{"compound": "La2CuAu", "space_group": "P21/m", "method": "r2SCAN", "Fermi-level DOS projected onto La 5d orbitals (per eV per La atom)": 0.88, "Fermi-level DOS projected onto La 4f orbitals (per eV per La atom)": 0.093, "Fermi-level DOS projected onto Cu 3d orbitals (per eV per Cu atom)": 0.055, "Fermi-level DOS projected onto Au 5d orbitals (per eV per Au atom)": 0.048}
{"compound": "Ba4InPd3", "space_group": "Pmm2, No. 25", "method": "r2SCAN", "ε_1 at 633 nm": 1.5, "dielectric loss factor ε″ at 633 nm wavelength": 11}
{"compound": "ScCuSn", "space_group": "P63mc", "method": "r2SCAN", "C_abs/V of a small sphere in water (400–700 nm) [μm²/μm³]": 13, "C_abs/V of a small sphere in water (700–1350 nm) [μm²/μm³]": 2.8}
{"compound": "BrIOSr2", "space_group": "C2/m, No. 12", "method": "r2SCAN+rVV10", "CBM effective mass [m_e]": 0.38}
{"compound": "Zr6MnIn2", "space_group": "P-62m", "method": "r2SCAN", "logarithmic derivative of the magnetic moment with respect to volume": 2.92, "B [GPa]": 88.2}
{"compound": "FeSeY3", "space_group": "P2_1/m, No. 11", "method": "r2SCAN", "mean sphere-integrated spin moment per Fe atom [μ_B]": 2.53}
{"compound": "AsPd2SiSr", "space_group": "I4mm, No. 107", "method": "r2SCAN", "reflectance dip wavelength [nm]": 510, "reflectivity at the dip [%]": 35}
{"compound": "Cl5Fr2OW", "space_group": "I4mm, No. 107", "method": "r2SCAN+U+rVV10", "magnetic moment per atom [μB per atom]": 0.00}
{"compound": "CrPd6Ta", "space_group": "P4/mmm, No. 123", "method": "r2SCAN", "remark": "metallic, and in good metals electrons carry most of the heat", "ratio of bulk to shear moduli (K/G)": 2.13, "longitudinal speed of sound [km s⁻¹]": 5.03, "transverse sound velocity [km s⁻¹]": 2.70, "v_m [km s⁻¹]": 3.02, "Debye characteristic temperature [K]": 364, "κ_ph,min [W/(m K)]": 0.95}
{"compound": "KLiScBr5", "space_group": "C2/c", "method": "r2SCAN+rVV10 shifted to the HSE06 gap", "refractive index in the long-wavelength limit": 1.81, "ε_∞": 3.27, "589 nm refractive index": 1.86, "double refraction at long wavelengths": 0.013, "optical anisotropy Δn (589 nm)": 0.014, "Abbe number (ν_d)": 22}
{"compound": "Ag3Mg4F12", "space_group": "Im-3", "method": "r2SCAN", "logarithmic derivative of the magnetic moment with respect to volume": 0.05, "B [GPa]": 92.2}
{"compound": "Rb2Au2PaTe4", "space_group": "C2/m", "method": "r2SCAN+rVV10", "E_hull [meV/atom]": 23, "E_coh [eV/atom]": 3.78, "calculated density [g/cc]": 7.01}
{"compound": "Al2Pt9Ti", "space_group": "P4/mmm, No. 123", "method": "r2SCAN", "ρ × λ (worst axis) [×10⁻¹⁶ Ω m²]": 15.1}
{"compound": "Co2Ga2Sn", "space_group": "P-3m1, No. 164", "method": "r2SCAN", "remark": "metallic, and in good metals electrons carry most of the heat", "ratio of bulk to shear moduli (K/G)": 1.96, "longitudinal speed of sound [km s⁻¹]": 5.01, "transverse sound velocity [km s⁻¹]": 2.76, "v_m [km s⁻¹]": 3.08, "Debye characteristic temperature [K]": 372, "κ_ph,min [W/(m K)]": 0.97}
{"compound": "SiO2 (silicon dioxide)", "space_group": "C2/c, No. 15", "method": "HSE06", "computed smallest valence-to-conduction band separation at the same k-point [eV]": 7.61, "computed band gap including spin-orbit coupling [eV]": 7.61, "experiment": "SiO2 (P42/mnm): optical gap 8.75 eV (single crystal, 290 K, optical absorption threshold); SiO2 (amorphous, fused silica): band gap 9.0 eV (298 K)"}
{"compound": "BrF2Rb3", "space_group": "Immm, No. 71", "method": "HSE06", "computed smallest valence-to-conduction band separation at the same k-point [eV]": 5.80, "computed band gap including spin-orbit coupling [eV]": 5.71}